DFT (r2SCAN) run on Au2HgGeTe4 in I-42m finished: lattice parameter along the a axis = 6.395 Å, c = 12.40 Å, theoretical density = 7.715 g/cm³, mean nearest-neighbour distance = 2.700 Å
DFT-PBEsol run on Ir2Si2Sm in No. 139 finished: lattice parameter along the a axis = 4.061 Å, c = 10.09 Å, theoretical density = 11.80 g/cm³, mean nearest-neighbour distance = 2.541 Å; vs expt.: a = 4.067, c = 10.018 Å (low-temperature phase, ThCr2Si2 type, 300 K, powder XRD)
DFT (r2SCAN) run on Ti3Co2Cu in P4/mmm, -3% biaxial strain in the (001) plane finished: lattice parameter along the a axis = 2.924 Å, c = 9.358 Å, theoretical density = 6.745 g/cm³, mean nearest-neighbour distance = 2.578 Å, min. Co–1NN distance = 2.566 Å, longest Co–X distance (X = first-shell neighbor) = 2.569 Å
DFT (r2SCAN) run on AlGaNiPd in No. 99 finished: lattice parameter along the a axis = 2.942 Å, c = 6.040 Å, theoretical density = 8.314 g/cm³, mean nearest-neighbour distance = 2.528 Å
DFT (r2SCAN) run on AgCuGeTe4Zn in No. 82, under biaxial strain of +1.5% in the (001) plane finished: lattice parameter along the a axis = 6.222 Å, c = 12.06 Å, theoretical density = 5.833 g/cm³, mean nearest-neighbour distance = 2.614 Å, min. Te–1NN distance = 2.559 Å, longest Te–X distance (X = first-shell neighbor) = 2.752 Å
DFT (r2SCAN) run on Mo5Sc in No. 12 finished: lattice parameter along the a axis = 10.16 Å, length of lattice vector b = 3.178 Å, c = 6.365 Å, theoretical density = 8.943 g/cm³, mean nearest-neighbour distance = 2.709 Å, cell angle beta (conventional cell) = 108.5 deg
DFT (r2SCAN) run on scheelite-type calcium molybdate in No. 88, -1% uniaxial deformation along [001] finished: lattice parameter along the a axis = 5.238 Å, c = 11.27 Å, theoretical density = 4.296 g/cm³, mean nearest-neighbour distance = 1.885 Å, min. O–1NN distance = 1.776 Å, longest O–X distance (X = first-shell neighbor) = 1.776 Å; vs expt.: unstrained CaMoO4 (I41/a): density = 4.35 g/cm³; unstrained CaMoO4 (scheelite, I41/a): a = 5.226, c = 11.43 Å (298 K, X-ray diffraction)
DFT (r2SCAN) run on ScAgTe2 in P-421m finished: lattice parameter along the a axis = 6.933 Å, c = 4.480 Å, theoretical density = 6.293 g/cm³, mean nearest-neighbour distance = 2.846 Å
DFT (r2SCAN) run on Nb3O6W in No. 146 finished: lattice parameter along the a axis = 4.856 Å, c = 16.58 Å, theoretical density = 8.216 g/cm³, mean nearest-neighbour distance = 2.095 Å, mean Nb–neighbor distance (6 nearest neighbors) = 2.134 Å
DFT (r2SCAN) run on CsRb2MgBr5 in Immm, +1.5% biaxial strain in the (100) plane finished: lattice parameter along the a axis = 5.241 Å, length of lattice vector b = 8.061 Å, c = 16.26 Å, theoretical density = 3.518 g/cm³, mean nearest-neighbour distance = 2.989 Å, min. Cs–1NN distance = 3.897 Å
r2SCAN+rVV10 run on AlSiTe3 in No. 12 finished: lattice parameter along the a axis = 6.855 Å, length of lattice vector b = 11.88 Å, c = 7.529 Å, theoretical density = 4.972 g/cm³, mean nearest-neighbour distance = 2.530 Å, cell angle beta (conventional cell) = 107.5 deg
DFT (r2SCAN) run on Ba6Se3TeS2 in C2/m, -1% biaxial strain in the (001) plane finished: lattice parameter along the a axis = 14.68 Å, length of lattice vector b = 6.605 Å, c = 9.450 Å, theoretical density = 4.785 g/cm³, mean nearest-neighbour distance = 3.238 Å, min. Se–1NN distance = 3.282 Å
r2SCAN+rVV10 run on tin(II) bromide in No. 12 finished: lattice parameter along the a axis = 13.16 Å, length of lattice vector b = 4.261 Å, c = 10.02 Å, theoretical density = 4.940 g/cm³, mean nearest-neighbour distance = 2.887 Å, cell angle beta (conventional cell) = 91.87 deg; vs expt.: SnBr2 (Pnma): density = 4.92 g/cm³
DFT (r2SCAN) run on AlCuNiZr in No. 186 finished: lattice parameter along the a axis = 4.148 Å, c = 7.981 Å, theoretical density = 6.714 g/cm³, mean nearest-neighbour distance = 2.525 Å
DFT (r2SCAN) run on Cs2O2S2W in No. 15, under biaxial strain of -2.25% in the (001) plane finished: lattice parameter along the a axis = 11.75 Å, length of lattice vector b = 7.568 Å, theoretical density = 4.557 g/cm³, mean nearest-neighbour distance = 2.260 Å, min. W–1NN distance = 1.758 Å, longest W–X distance (X = first-shell neighbor) = 1.758 Å
DFT-PBEsol run on MgAgInGa in Cm finished: lattice parameter along the a axis = 7.732 Å, length of lattice vector b = 4.512 Å, c = 5.346 Å, theoretical density = 6.396 g/cm³, mean nearest-neighbour distance = 2.752 Å, cell angle beta (conventional cell) = 118.2 deg